According to DFT (r2SCAN), Ti3Te (Pm-3m) has a largest atomic moment of 0.63 μB and a lead of parallel spins over the best other order of -17.7 meV per magnetic atom.
According to DFT (r2SCAN), Mg3CAs (Pm-3m, No. 221) (remark: the magnetic order is undecided) has a largest atomic moment of 0.21 μB, a magnetisation of 0.08 T, a size of the spin polarisation at Fermi level of 9 % and a lead of parallel spins over the best other order of 4 meV per magnetic atom.
According to DFT (r2SCAN), LiGdS2 (R-3m, No. 166) has a largest atomic moment of 6.96 μB, a magnetisation of 0.00 T and a lead of parallel spins over the best other order of -2 meV per magnetic atom.
At the r2SCAN+U level, rhombohedral BFO (R3c, No. 161) shows a largest atomic moment of 3.89 μB, a magnetisation of 0.00 T and a lead of parallel spins over the best other order of -210 meV per magnetic atom. Experimentally, BiFeO3 (R3c) has an ordered moment of 4.11 μB (rhombohedrally distorted perovskite, single crystal, for Fe). Experimentally, BiFeO3 (R3c) has a saturation magnetisation of 0.0146 T (nanostructure, 300 K, weak ferromagnetism, nanocrystalline film, from hysteresis loop).
According to DFT (r2SCAN), YbNi4Si (Cmmm) has a largest atomic moment of 0.45 μB, a magnetisation of 0.00 T, a size of the spin polarisation at Fermi level of 0.0 % and a lead of parallel spins over the best other order of -8 meV per magnetic atom.
According to DFT (r2SCAN), CrB-type LuGa has a largest atomic moment of 0.07 μB, a magnetisation of 0.05 T, a size of the spin polarisation at Fermi level of 25 % and a lead of parallel spins over the best other order of 3 meV per magnetic atom.
According to DFT (r2SCAN), CaCu5-type lanthanum pentanickel (P6/mmm, No. 191) has a largest atomic moment of 0.49 μB, a magnetisation of 0.25 T, a size of the spin polarisation at Fermi level of 56 % and a lead of parallel spins over the best other order of 27 meV per magnetic atom.
According to DFT (r2SCAN), Zr3Cu4Zn (Im-3m, No. 229) (remark: the magnetic order is undecided) has a largest atomic moment of 0.09 μB, a magnetisation of 0.05 T, a size of the spin polarisation at Fermi level of 19 % and a lead of parallel spins over the best other order of 1 meV per magnetic atom.
According to DFT (PBEsol), CaAcN3 (Cm, No. 8) has a largest atomic moment of 0.09 μB, a magnetisation of 0.00 T, a size of the spin polarisation at Fermi level of 0.0 % and a lead of parallel spins over the best other order of -245 meV per magnetic atom.
According to DFT (r2SCAN), K3PtH6 (R-3m, No. 166) has a largest atomic moment of 0.03 μB, a magnetisation of 0.07 T and a size of the spin polarisation at Fermi level of 12 %.
At the DFT (r2SCAN) level, Y3CSb (Cmcm, No. 63) shows a largest atomic moment of 0.08 μB, a magnetisation of 0.07 T, a size of the spin polarisation at Fermi level of 34 % and a lead of parallel spins over the best other order of 63 meV per magnetic atom.
At the r2SCAN+rVV10 level, MnGeTe2 (I41/amd, No. 141) shows a largest atomic moment of 4.40 μB, a magnetisation of 0.00 T and a lead of parallel spins over the best other order of -50 meV per magnetic atom.
At the DFT (r2SCAN) level, ferrous selenide (P4/nmm, No. 129) shows a largest atomic moment of 3.07 μB, a magnetisation of 0.00 T and a lead of parallel spins over the best other order of -407 meV per magnetic atom.
At the r2SCAN+rVV10 level, Hf3Cl10 (Cm, No. 8) shows a largest atomic moment of 0.42 μB and a magnetisation of 0.00 T.
At the DFT (r2SCAN) level, TiCrB4 (Immm, No. 71) shows a largest atomic moment of 1.97 μB, a magnetisation of 0.44 T, a size of the spin polarisation at Fermi level of 12 % and a lead of parallel spins over the best other order of 31 meV per magnetic atom.
According to DFT (r2SCAN), ScVGe (P4/nmm, No. 129) (remark: the magnetic order is undecided) has a largest atomic moment of 0.24 μB, a magnetisation of 0.14 T, a size of the spin polarisation at Fermi level of 36 % and a lead of parallel spins over the best other order of 2.4 meV per magnetic atom.
According to DFT (r2SCAN), LuNbFeRu (F-43m) has a largest atomic moment of 1.78 μB, a magnetisation of 0.00 T, a size of the spin polarisation at Fermi level of 0.0 % and a lead of parallel spins over the best other order of -71.6 meV per magnetic atom.
At the DFT (r2SCAN) level, Ti2Ga (P63/mmc, No. 194) shows a largest atomic moment of 0.34 μB, a magnetisation of 0.16 T, a size of the spin polarisation at Fermi level of 22 % and a lead of parallel spins over the best other order of 1 meV per magnetic atom.
At the DFT (r2SCAN) level, Ni3InPbS2 (R-3m) shows a largest atomic moment of 0.26 μB, a magnetisation of 0.08 T, a size of the spin polarisation at Fermi level of 36 % and a lead of parallel spins over the best other order of 6 meV per magnetic atom.
According to DFT (r2SCAN), LiFe2O3 (Immm, No. 71) has a largest atomic moment of 3.59 μB, a magnetisation of 0.00 T and a lead of parallel spins over the best other order of -91 meV per magnetic atom.
According to r2SCAN+rVV10, BaMnAsF (P4/nmm, No. 129) has a largest atomic moment of 3.99 μB, a magnetisation of 0.00 T and a lead of parallel spins over the best other order of -437 meV per magnetic atom. Measurements on it find an ordered moment of 3.65 μB (tetragonal ZrCuSiAs-type, for Mn, 4 K, neutron powder diffraction).
At the DFT (r2SCAN) level, MgTi2N2 (P-3m1, No. 164) (remark: the magnetic order is undecided) shows a largest atomic moment of 0.22 μB, a magnetisation of 0.17 T, a size of the spin polarisation at Fermi level of 17 % and a lead of parallel spins over the best other order of 1 meV per magnetic atom.
At the DFT (r2SCAN) level, NaInTi2O2 (P-6m2, No. 187) (remark: the magnetic order is undecided) shows a largest atomic moment of 0.44 μB and a size of the spin polarisation at Fermi level of 62 %.
At the DFT (r2SCAN) level, AgMgF5 (C2/c, No. 15) shows a largest atomic moment of 0.93 μB, a magnetisation of 0.00 T and a lead of parallel spins over the best other order of -73 meV per magnetic atom.
According to r2SCAN+D4, PtO(SO4) (P-1) has a largest atomic moment of 0.68 μB and a magnetisation of 0.00 T.
According to DFT (r2SCAN), TiTa2Re (Fm-3m) has a largest atomic moment of 0.82 μB, a magnetisation of 0.00 T, a size of the spin polarisation at Fermi level of 0.0 % and a lead of parallel spins over the best other order of -37 meV per magnetic atom.
At the DFT (r2SCAN) level, NaCuP (P63/mmc) (remark: the magnetic order is undecided) shows a largest atomic moment of 0.07 μB, a magnetisation of 0.04 T and a size of the spin polarisation at Fermi level of 2 %.
According to DFT (r2SCAN), LaMgNi4 (F-43m, No. 216) (remark: the magnetic order is undecided) has a largest atomic moment of 0.24 μB, a magnetisation of 0.09 T, a size of the spin polarisation at Fermi level of 59 % and a lead of parallel spins over the best other order of 4 meV per magnetic atom.
At the r2SCAN+rVV10 level, Tl2MnReCl6 (I4/m, No. 87) (remark: the magnetic order is undecided) shows a largest atomic moment of 4.28 μB, a magnetisation of 0.30 T, a size of the spin polarisation at Fermi level of 100 % and a lead of parallel spins over the best other order of -5.8 meV per magnetic atom.
At the r2SCAN+rVV10 level, CrSI (P42/mmc) shows a largest atomic moment of 2.84 μB, a magnetisation of 0.48 T and a lead of parallel spins over the best other order of 6.2 meV per magnetic atom.
According to r2SCAN+U, Co2V2O7 (P21/c) has a largest atomic moment of 2.59 μB, a magnetisation of 0.00 T and a lead of parallel spins over the best other order of -3 meV per magnetic atom.
According to r2SCAN+rVV10, Lu4AgC2I (P-6m2, No. 187) has a largest atomic moment of 0.07 μB, a magnetisation of 0.07 T and a size of the spin polarisation at Fermi level of 19 %.